{"compound": "monoclinic Ti2Mo9Cu", "space_group": "C2/m", "system": "+1.12% [100]/[001] shear strain", "method": "PBEsol", "theoretical energy gap [eV]": 0.00}
{"compound": "rhombohedral ordered Ge0.25Si0.75", "space_group": "R3m", "system": "(0001) plane strained biaxially by -1.5%", "method": "GFN1-xTB (tight binding)", "remark": "without LO-TO splitting", "highest Γ-point phonon frequency [1/cm]": 465, "lab value": "Ge0.25Si0.75 (diamond-type random alloy, Fd-3m): highest zone-centre phonon = 502 cm⁻¹ (film, 300 K, Raman scattering)"}
{"compound": "trigonal TiMoCN", "space_group": "P3m1", "system": "+1% strain applied along the [0001] axis", "method": "LDA", "DOS within ~0.2 eV of EF [states/eV per atom]": 0.888, "Fermi velocity averaged over the Fermi surface [10⁵ m/s]": 2.590}
{"compound": "MoCoAl10", "space_group": "R-3", "system": "-0.5% uniaxial strain along [1-100]", "method": "PBE", "DOS within ~0.4 eV of EF [states/eV per atom]": 0.453}
{"compound": "rhombohedral ordered Mg0.2Zn0.8O", "space_group": "R3m", "system": "(0001) plane strained biaxially by +0.5%", "method": "PBEsol", "CBM effective mass [m₀]": 0.17}
{"compound": "tetragonal Co2NiAg", "space_group": "I4/mmm", "method": "PBEsol", "net spin moment [μB/atom]": 0.98}
{"compound": "Te", "space_group": "Pm-3m", "method": "revPBE+D3(BJ)", "atomic volume [Å³ per atom]": 30.5, "lab value": "Te (P3121): volume = 33.94 Å³/atom (diffraction)"}
{"compound": "tetragonal Sr2TiNbO6", "space_group": "P4/mmm", "system": "[001] axis strained by +2.4%, remaining dimensions unchanged", "method": "PBEsol", "DOS within ~0.2 eV of EF [states/eV per atom]": 0.197, "E_strain [meV/atom]": 7.029, "uniaxial normal stress (compression negative) [GPa]": 7.509}
{"compound": "monoclinic barium bismuthate", "space_group": "C2/m", "method": "MACE-MPA-0 (machine-learned potential)", "relative total energy (Fm-3m phase taken as zero) [meV/atom]": -20.86}
{"compound": "orthorhombic AgCuO", "space_group": "Cmcm", "system": "(100) plane strained biaxially by -1.5%", "method": "PBE+D3(BJ)", "theoretical energy gap [eV]": 0.73}
{"compound": "monoclinic TiCu3O4", "space_group": "P2/m", "method": "PBEsol", "DOS within ~0.2 eV of EF [states/eV per atom]": 0.184, "near-EF spin polarization [%]": -32.55, "highest spin magnetic moment among all atomic sites [μ_B]": 0.498}
{"compound": "orthorhombic TiNbO4", "space_group": "Cmmm", "system": "(001) biaxial strain, ε∥ = +3%, ε⊥ = 0", "method": "PBEsol", "theoretical energy gap [eV]": 0.00}
{"compound": "hexagonal PtZn", "space_group": "P63/mmc", "method": "PBEsol", "remark": "doubtful", "Fermi velocity averaged over the Fermi surface [10⁵ m/s]": 5.234}
{"compound": "TiSSe", "system": "sheet", "method": "PBEsol", "remark": "doubtful", "IP [eV]": 6.14}
{"compound": "FeSi", "space_group": "Pm-3m", "method": "PBEsol", "compression modulus [GPa]": 260, "lab value": "bulk modulus = 225 GPa (powder, experimental equation of state to 67 GPa)"}
{"compound": "orthorhombic Ti2VMoN2", "space_group": "Imm2", "system": "-1% strain applied along the [010] axis", "method": "LDA", "DOS within ~0.2 eV of EF [states/eV per atom]": 0.753, "E_strain [meV/atom]": 1.731, "uniaxial normal stress (compression negative) [GPa]": -4.104}
{"compound": "hexagonal RhCo2", "space_group": "P-6m2", "method": "PBE", "net spin moment [μB/atom]": 1.37}
{"compound": "rhombohedral Ti2Ru4PtAl3", "space_group": "R3m", "method": "PET-OMat-S (machine-learned potential)", "atomic volume [Å³ per atom]": 14.1}
{"compound": "rock-salt lanthanum antimonide", "system": "(001) plane strained biaxially by +0.5%", "method": "r2SCAN", "E_strain [meV/atom]": 0.774, "avg. in-plane stress (+ = tension) [GPa]": 0.697}
{"compound": "rhombohedral hafnium nitride chloride", "space_group": "R-3m", "system": "(0001) plane strained biaxially by +2.4%", "method": "r2SCAN+D3(BJ)", "average electronic part of the relative permittivity": 4.782}
{"compound": "monoclinic TiW5N6", "space_group": "C2/m", "method": "PBE", "atomic volume [Å³ per atom]": 10.8}
{"compound": "tetragonal ScInAl2N4", "space_group": "I-4", "system": "-1.2% strain applied along the [001] axis", "method": "PBEsol", "E_strain [meV/atom]": 0.477, "uniaxial normal stress (compression negative) [GPa]": -1.028}
{"compound": "WC-type niobium nitride", "space_group": "P-6m2", "system": "(0001) plane strained biaxially by -1.5%", "method": "r2SCAN", "lattice constant a [angstrom]": 2.909, "lattice parameter c [angstrom]": 2.892, "calculated density [g/cm^3]": 8.379, "⟨dNN⟩ [angstrom]": 2.216, "minimum first-shell coordination distance d_min of N [angstrom]": 2.216, "maximum first-shell bond length around nitrogen [angstrom]": 2.216, "lab value": "unstrained NbN (B1 (NaCl), Fm-3m): density = 8.43 g/cm³; unstrained NbN (WC type, P-6m2): a = 2.95 Å (Nb-rich limit of homogeneity range)"}
{"compound": "SrCaTa2O6", "space_group": "I-42m", "system": "+3% biaxial strain in the (110) plane", "method": "MACE-MPA-0 (machine-learned potential)", "atomic volume [Å³ per atom]": 13.5}